{"formula": "HgSc(CO3)2", "sg": "P-1", "xc": "DFT-r2SCAN", "Pugh's ductility index (B/G)": 2.39, "speed of sound (longitudinal) [km/s]": 5.01, "sound velocity v_T (shear mode) [km/s]": 2.60, "mean acoustic wave velocity [km/s]": 2.91, "Debye temp. [K]": 375, "minimum phonon thermal conductivity [W m-1 K-1]": 1.1}
{"formula": "SrAl2Te4", "sg": "Cccm", "xc": "r2SCAN+rVV10", "Pugh's ductility index (B/G)": 1.60, "speed of sound (longitudinal) [km/s]": 3.35, "sound velocity v_T (shear mode) [km/s]": 1.95, "mean acoustic wave velocity [km/s]": 2.17, "Debye temp. [K]": 201, "minimum phonon thermal conductivity [W m-1 K-1]": 0.39}
{"formula": "Ba4Au3Br", "sg": "Cmmm", "xc": "DFT-r2SCAN", "remark": "metallic, and in good metals electrons carry most of the heat", "Pugh's ductility index (B/G)": 2.22, "speed of sound (longitudinal) [km/s]": 2.56, "sound velocity v_T (shear mode) [km/s]": 1.36, "mean acoustic wave velocity [km/s]": 1.52, "Debye temp. [K]": 135, "minimum phonon thermal conductivity [W m-1 K-1]": 0.26}
{"formula": "Ge2SbO6", "sg": "C2/c", "xc": "DFT-r2SCAN", "remark": "metallic, and in good metals electrons carry most of the heat", "Pugh's ductility index (B/G)": 1.92, "speed of sound (longitudinal) [km/s]": 4.58, "sound velocity v_T (shear mode) [km/s]": 2.54, "mean acoustic wave velocity [km/s]": 2.83, "Debye temp. [K]": 350, "minimum phonon thermal conductivity [W m-1 K-1]": 0.93}
{"formula": "Sn4GeTe5", "sg": "R-3m", "xc": "r2SCAN+rVV10", "Pugh's ductility index (B/G)": 1.38, "speed of sound (longitudinal) [km/s]": 3.82, "sound velocity v_T (shear mode) [km/s]": 2.32, "mean acoustic wave velocity [km/s]": 2.57, "Debye temp. [K]": 244, "minimum phonon thermal conductivity [W m-1 K-1]": 0.48, "lab value": "Sn0.8Ge0.2Te (alloy, NaCl type, Fm-3m): Debye temperature 130 K (powder, effective value for Sn atoms, cubic phase, p-type, Mössbauer recoilless fraction)"}
{"formula": "SrZn2F6", "sg": "P-31m", "xc": "DFT-r2SCAN", "Pugh's ductility index (B/G)": 2.84, "speed of sound (longitudinal) [km/s]": 5.04, "sound velocity v_T (shear mode) [km/s]": 2.47, "mean acoustic wave velocity [km/s]": 2.77, "Debye temp. [K]": 341, "minimum phonon thermal conductivity [W m-1 K-1]": 0.95}
{"formula": "SrPdZn", "sg": "P63/mmc", "xc": "DFT-r2SCAN", "remark": "metallic, and in good metals electrons carry most of the heat", "Pugh's ductility index (B/G)": 2.56, "speed of sound (longitudinal) [km/s]": 3.70, "sound velocity v_T (shear mode) [km/s]": 1.88, "mean acoustic wave velocity [km/s]": 2.10, "Debye temp. [K]": 217, "minimum phonon thermal conductivity [W m-1 K-1]": 0.50}
{"formula": "ScZr2Ni4Ge2Si2", "sg": "Immm", "xc": "DFT-r2SCAN", "remark": "metallic, and in good metals electrons carry most of the heat", "Pugh's ductility index (B/G)": 1.57, "speed of sound (longitudinal) [km/s]": 6.58, "sound velocity v_T (shear mode) [km/s]": 3.86, "mean acoustic wave velocity [km/s]": 4.28, "Debye temp. [K]": 522, "minimum phonon thermal conductivity [W m-1 K-1]": 1.3}
{"formula": "CaSiF6·2H2O", "sg": "P21/c", "xc": "DFT-r2SCAN", "Pugh's ductility index (B/G)": 1.92, "speed of sound (longitudinal) [km/s]": 5.27, "sound velocity v_T (shear mode) [km/s]": 2.92, "mean acoustic wave velocity [km/s]": 3.25, "Debye temp. [K]": 456, "minimum phonon thermal conductivity [W m-1 K-1]": 1.4}
{"formula": "Y2Cu3Zn2", "sg": "C2/m", "xc": "DFT-r2SCAN", "remark": "metallic, and in good metals electrons carry most of the heat", "Pugh's ductility index (B/G)": 3.08, "speed of sound (longitudinal) [km/s]": 4.22, "sound velocity v_T (shear mode) [km/s]": 2.01, "mean acoustic wave velocity [km/s]": 2.26, "Debye temp. [K]": 259, "minimum phonon thermal conductivity [W m-1 K-1]": 0.68}
{"formula": "Sc3AuO", "sg": "P4/mbm", "xc": "DFT-r2SCAN", "remark": "metallic, and in good metals electrons carry most of the heat", "Pugh's ductility index (B/G)": 1.63, "speed of sound (longitudinal) [km/s]": 5.72, "sound velocity v_T (shear mode) [km/s]": 3.33, "mean acoustic wave velocity [km/s]": 3.69, "Debye temp. [K]": 431, "minimum phonon thermal conductivity [W m-1 K-1]": 1.1}
{"formula": "La3Cu2In7", "sg": "Cmmm", "xc": "DFT-r2SCAN", "remark": "metallic, and in good metals electrons carry most of the heat", "Pugh's ductility index (B/G)": 1.75, "speed of sound (longitudinal) [km/s]": 3.94, "sound velocity v_T (shear mode) [km/s]": 2.24, "mean acoustic wave velocity [km/s]": 2.49, "Debye temp. [K]": 253, "minimum phonon thermal conductivity [W m-1 K-1]": 0.54}
{"formula": "TaNb2Mo", "sg": "P4/mmm", "xc": "DFT-r2SCAN", "remark": "metallic, and in good metals electrons carry most of the heat", "Pugh's ductility index (B/G)": 4.42, "speed of sound (longitudinal) [km/s]": 4.90, "sound velocity v_T (shear mode) [km/s]": 2.04, "mean acoustic wave velocity [km/s]": 2.31, "Debye temp. [K]": 266, "minimum phonon thermal conductivity [W m-1 K-1]": 0.75}
{"formula": "TaPd2Cu2", "sg": "C2/m", "xc": "DFT-r2SCAN", "remark": "metallic, and in good metals electrons carry most of the heat", "Pugh's ductility index (B/G)": 2.80, "speed of sound (longitudinal) [km/s]": 4.90, "sound velocity v_T (shear mode) [km/s]": 2.41, "mean acoustic wave velocity [km/s]": 2.71, "Debye temp. [K]": 334, "minimum phonon thermal conductivity [W m-1 K-1]": 0.93}
{"formula": "alpha-cristobalite SiO2", "sg": "P41212", "xc": "DFT-r2SCAN", "Pugh's ductility index (B/G)": 0.35, "speed of sound (longitudinal) [km/s]": 5.56, "sound velocity v_T (shear mode) [km/s]": 4.28, "mean acoustic wave velocity [km/s]": 4.58, "Debye temp. [K]": 561, "minimum phonon thermal conductivity [W m-1 K-1]": 1.3, "lab value": "Debye temperature 475 K (α-cristobalite, calorimetric, low-temperature limit, approximate); SiO2 (C2/c): mean speed of sound 5.042 km/s (measured elastic constants); SiO2 (amorphous): transverse speed of sound 3764 m/s (293 K); SiO2 (amorphous, fused quartz): longitudinal speed of sound 5970 m/s (ultrasound)"}
{"formula": "Ta2MoIr", "sg": "Fm-3m", "xc": "DFT-r2SCAN", "remark": "metallic, and in good metals electrons carry most of the heat", "Pugh's ductility index (B/G)": 2.22, "speed of sound (longitudinal) [km/s]": 5.11, "sound velocity v_T (shear mode) [km/s]": 2.71, "mean acoustic wave velocity [km/s]": 3.03, "Debye temp. [K]": 356, "minimum phonon thermal conductivity [W m-1 K-1]": 0.91}